First-principles data

According to PW91, the (11-20) surface of BeZn2S2Se [P3m1] (3.7 Å film) has a calculated bandgap energy of 3.24 eV.

At the hybrid DFT (HSE06) level, an isolated sheet of Si$_3$H shows an EA of 3.42 eV.

According to DFT (PBEsol), brizziite (NaSbO$_3$) has a total (electronic + ionic) dielectric constant of 7.8.

According to DFT (PBE), Al$_3$Co [#221] has a density of states within about 0.2 eV of the Fermi energy of 0.356 states/eV per atom and a mean Fermi speed of 5.573 10⁵ m/s.

At the DFT (r2SCAN) level, EuO [Fm-3m] (remark: doubtful) shows a density of states within about 0.4 eV of the Fermi energy of 0.630 states/eV per atom and a spin polarization near the Fermi level of 83.00 %.

At the DFT (PBE) level, Ge4BiSb3Te10 [Pm] (remark: doubtful: the gap is so narrow that the bands may be inverted) shows a harmonic mean of the directional hole effective masses of 0.243 m₀.

According to DFT (LDA), the (100) surface of α-cristobalite SiO2 [P41212] (7.5 Å film) has a calculated lowest direct band-gap energy E$_{dir}$ of 5.427 eV. Experiment gives bulk SiO2 (P42/mnm) an optical gap of 8.75 eV (single crystal, 290 K, optical absorption threshold).

According to DFT (PBE), the wurtzite ZnSe(10-10) surface [#186] (3.5 Å thick) has a calculated bandgap energy of 2.23 eV. Measurements on bulk ZnSe (wurtzite, P63mc) find a band gap of 2.8 eV.

At the PBE+D3(BJ) level, an isolated sheet of MoReS$_2$Se$_2$ [#8] (1 layer thick) shows a cleavage energy of 0.60 J/m².

According to DFT (PBE), a Pb-for-In substitution in thortveitite-type In$_2$Ge$_2$O$_7$ [#12] (1 of 6 replaced) has a substitutional energy of 1.82 eV.

At the DFT (PBEsol) level, NiAg2Al5 [Pmm2] shows a bulk elastic modulus of 106 GPa.

At the DFT (PBEsol) level, the orthorhombic MgGeN$_2$(100) surface (5.5 Å thick) shows an average distance from each atom to its closest neighbor of 1.827 Å, a film thickness (nucleus to nucleus) of 3.755 Å and a min. internuclear distance of 1.766 Å.

At the DFT (LDA) level, ZnSnAs$_2$ [#156] (remark: doubtful) shows a stiffness matrix element C44 of 20.88 GPa, a ν (Hill average) of 0.310, a polycrystalline longitudinal elastic wave velocity v$_l$ of 4.171 km/s, a polycrystalline transverse sound velocity of 2.189 km/s and a Debye temperature from elastic constants of 251.7 K. Measurements on ZnSnAs2 (I-42d) find a transverse speed of sound of 2.49 km/s. Measurements on ZnSnAs2 (chalcopyrite, I-42d) find a Debye temperature of 271 K (calorimetric, 0 K value, low-temperature specific heat).

At the DFT (r2SCAN) level, the cubic SrF$_2$(110) surface (8.2 Å thick) shows an ionisation energy of 6.89 eV. In the lab, SrF2 (Fm-3m) shows an ionisation energy of 10.96 eV (printed as work function, counted from valence band top).

According to DFT (r2SCAN), YIn$_2$Ga$_9$N$_{12}$ [#1] has an atomic volume of 12.5 Å^3/atom.

According to EAM (force field), Ti$_2$TaW$_3$ [#156] has an atomic volume of 16.9 Å^3/atom.

According to DFT (PBE), TaNbAl6 [P4/mmm] has a lattice parameter a of 3.856 Å and a c-axis lattice parameter of 8.605 Å.

At the PBE0 level, a C-for-N substitution in wurtzite InN (25% C-doped) (remark: doubtful) shows a total magnetization of the cell of 0.280 μB and a maximum local spin moment of 0.132 μB.

According to DFT (PBEsol), a Sn-for-Sb substitution (site 2 of 3) in a sheet of BiSb$_3$S$_3$Te$_3$ (1 of 6 replaced) has a substitutional energy of 0.04 eV.

According to DFT (r2SCAN), AuCuSn$_2$ [#156] has a lattice parameter a of 4.257 Å and a c-axis lattice parameter of 15.87 Å.

At the DFT (r2SCAN) level, MgCdAl$_4$S$_8$ [#216] shows an electron effective mass of 0.42 m₀.

According to DFT (PBEsol), Cd$_5$S$_2$Se$_2$Te [#44] has a Debye temperature from elastic constants of 189.3 K.

According to DFT (PBE), a neutral O vacancy in SrBaNb2O6 [Fm-3m] (30-atom cell, from the pure elements) has an E$_{form}$ of 6.25 eV.

At the DFT (PBEsol) level, BaSrTa$_2$N$_2$O$_4$ [#121] shows a harmonic mean of the directional hole effective masses of 0.323 m₀.